| Crystal | Symmetry | System | Method | Volume [Å³ per atom] | lab value |
|---|---|---|---|---|---|
| WO$_3$ | #204 | - | DFT (PBEsol) | 13.8 | WO3 (P21/c): volume = 13.24 Å³/atom (diffraction) |
| cubic GeTiO$_3$ | - | - | WC | 11.4 | - |
| ZnMgGe$_2$O$_6$ | #15 | - | DFT (PBEsol) | 11.1 | - |
| insoluble anhydrite (CaSO$_4$) | - | -1.6% uniaxial deformation along [100] | DFT (PBEsol) | 12.5 | unstrained CaSO4 (Cmcm): volume = 12.76 Å³/atom (diffraction) |
| monoclinic Cd2SeSO8 | Pm | -1% biaxial strain in the (001) plane | SevenNet-0 (machine-learned potential) | 13.6 | - |
| InGa3As2Sb2 | P3m1 | - | DFT (r2SCAN) | 27.3 | - |
| Al$_2$Ga$_3$InN$_6$ | #146 | biaxially strained by +3% in the (0001) plane | PET-OMAD-S (machine-learned potential) | 12.2 | - |
| Cd4HgSe2Te3 | Imm2 | +0.5% biaxial strain in the (100) plane | Stillinger-Weber (force field) | 31.5 | - |
| CuAu-ordered GaInSb$_2$ | - | -2% uniaxial deformation along [110] | SCAN | 31.4 | - |
| SnTaSe$_4$ | #164 | biaxially strained by +1.5% in the (0001) plane | PBE+D3(BJ) | 23.8 | - |
| AgCu2Al | Imm2 | -2.4% uniaxial strain along [001] | PET-MAD-S 1.6 (machine-learned potential) | 13.6 | - |
| CuIn2Al3O8 | Cm | -1.5% biaxial strain in the (001) plane | MACE-MPA-0 (machine-learned potential) | 11.2 | - |
| VSi2 | I4/mmm | - | DFT (PBEsol) | 12.6 | VSi2 (P6422): volume = 12.82 Å³/atom (diffraction) |
| AuPd$_6$Fe | #123 | biaxially strained by +1.5% in the (110) plane | EAM (force field) | 14.8 | - |
| CuAl | #221 | - | EAM (force field) | 11.5 | CuAl (C2/m): volume = 14.03 Å³/atom (diffraction) |
| ZrWSe4 | Pc | - | DFT (PBE) | 22.7 | - |
| orthorhombic Mo2WTaP4 | Amm2 | +2% biaxial strain in the (001) plane | DFT (PBEsol) | 14.8 | - |
| SnGe | #119 | - | DFT (PBEsol) | 28.6 | - |
| WSeTe | #186 | - | rev-vdW-DF2 | 22.9 | - |
| Cd$_2$SeTe | #156 | biaxially strained by +1.6% in the (0001) plane | DFT (PBEsol) | 31.4 | - |
| Cd$_3$STe$_2$ | #119 | biaxially strained by +2% in the (100) plane | PET-OMAD-S (machine-learned potential) | 31.5 | - |
| AlCoNb | #38 | - | PET-OMat-S (machine-learned potential) | 14.2 | - |
| BaS$_2$ | #64 | - | PBE+D3(BJ) | 29.5 | BaS2 (C2/c): volume = 29.04 Å³/atom (diffraction) |
| TaBiBa$_2$O$_6$ | #12 | - | CHGNet 0.3.0 (machine-learned potential) | 16.3 | - |